Computed values

Within DFT-HSE06, Lu3Zr (Pm-3m) is found to have a density of states within about 0.2 eV of the Fermi level of 1.372 states/eV per atom.
Within DFT-r2SCAN, In3Ga5P2As6 (R3m) ((0001) biaxial strain, ε = +1.6%) is found to have a lattice constant a of 4.149 Å, a lattice constant c of 79.85 Å, a density of 5.040 g/cm³, a mean distance to the nearest neighbour of 2.480 Å, a shortest distance from In to its first shell of neighbours of 2.558 Å and a longest distance from In to its first shell of neighbours of 2.641 Å.
La2PSb (P4/mmm) was studied in DFT (LDA) (remark: without LO-TO splitting), where its top optical phonon equals 176 cm-1.
LuTaN2O (Fmm2) was studied in DFT (LDA), where its mean electron mass equals 0.46 m_e.
Within PET-OMat-S (machine-learned potential), V5Al (P4/mmm) (remark: without LO-TO splitting) is found to have a top optical phonon of 324 cm-1.
LaCuN (P4/nmm) was studied in DFT-PBEsol, where its resistivity times mean free path, ρλ (along c) equals 8.961 10⁻¹⁶ Ω m².
NiWF6 (R-3) was studied in DFT (LDA), where its bulk modulus equals 83 GPa.
TiPtAu (P4/nmm) was studied in DFT-r2SCAN, where its density of states within about 0.2 eV of the Fermi level equals 0.395 states/eV per atom.
Within DFT-HSE06, Ti3InB (Pm-3m) is found to have an energy of formation of -0.49 eV/atom.
Within DFT (LDA), HfSn2O6 (P-31m) (+2.4% [0001] uniaxial strain, lateral dimensions fixed) is found to have an energy relative to the unstrained cell of 4.734 meV/atom and a uniaxial stress, positive in tension of 5.239 GPa.
L12 Ni3Sn (Pm-3m) (+1.6% uniaxial strain along [001], other dimensions held) was studied in DFT-HSE06, where its calculated band gap equals 0.00 eV. In the lab, unstrained Ni3Sn (P63/mmc) shows a band gap of 0 eV (metallic, no gap).
ZrSSe (P3m1) (+3% biaxial strain in (0001), no Poisson relaxation) was studied in rev-vdW-DF2, where its energy relative to the unstrained cell equals 18.10 meV/atom and its mean in-plane stress, positive in tension equals 3.861 GPa.
Within LAK, Ni2B (I4/mcm) ((001) biaxial strain, ε = -2%) is found to have a density of states within about 0.2 eV of the Fermi level of 0.534 states/eV per atom.
Within DFT-PBEsol, Zn7S6Se (R3m) is found to have a bulk modulus of 77 GPa.
Within GAM, Pb2Ge3C (Cm) is found to have an energy of formation of 0.68 eV/atom.
Within DFT-r2SCAN, HfSc2Ru3 (P4/mmm) (remark: doubtful) is found to have a phonon-limited resistivity at 300 K of 5.5 μΩ cm.